DFT results

BiInAuPt [P3m1]
functional: r²SCAN
average volume per atom: 23 Å^3/atom

FeMn2O3 [P2]
functional: r2SCAN+U
average volume per atom: 11 Å^3/atom

LaSiTe3 [R-3]
functional: HSE06
average volume per atom: 39 Å^3/atom

Sn2Pb3 [Cmcm]
functional: PBEsol
average volume per atom: 29 Å^3/atom

Re4TbGe2 [Cmmm]
functional: r²SCAN
average volume per atom: 17 Å^3/atom

NiPbNa2O4 [C2/c]
functional: r2SCAN+U
average volume per atom: 12 Å^3/atom

Pr2OCl3 [C2/m]
functional: r2SCAN+rVV10
average volume per atom: 24 Å^3/atom

Al4NiNdGe2 [R-3m]
functional: r²SCAN
average volume per atom: 19 Å^3/atom

HgMgSi2As4 [I-4]
functional: HSE06
average volume per atom: 24 Å^3/atom

Mo3W3Cs2Te3Se3 [P-6]
functional: r2SCAN+rVV10
average volume per atom: 28 Å^3/atom

Nb2Ti [Fd-3m]
functional: r²SCAN
average volume per atom: 19 Å^3/atom

LiC5 [C2/m]
functional: r²SCAN
average volume per atom: 8 Å^3/atom

delafossite AlCuO2 [R-3m]
functional: HSE06
average volume per atom: 10 Å^3/atom
expt.: volume 10.04 Å³/atom (diffraction)

TaHfMgDy4LiO12 [P-1]
functional: r2SCAN+rVV10
average volume per atom: 12 Å^3/atom

Cu2Ni2FeGd [Cmmm]
functional: r²SCAN
average volume per atom: 14 Å^3/atom

TlBi2SbTe2I6 [C2]
functional: r2SCAN+rVV10
average volume per atom: 41 Å^3/atom